PBEsol run on RbNaAg2Te2 (space group P-3m1, No. 164) finished: lowest q = 0 optical phonon frequency ν_opt (minus sign if imaginary) = 32.05 cm^-1
LDA run on GaCl3 (space group P-1, No. 2), at a pressure of 3 GPa (remark: doubtful) finished: average volume per atom = 20.8 A^3/atom [experimental value: GaCl3 (C2/m) at ambient pressure: volume 29.31 Å³/atom (diffraction)]
PET-MAD-S 1.6 (machine-learned potential) run on HfTaNb (space group Imma, No. 74) (remark: without LO-TO splitting) finished: highest optical phonon frequency at Γ = 205 cm^-1
HSE06 run on Sc2Se (space group I4/mmm, No. 139) finished: calculated energy band gap = 0.00 eV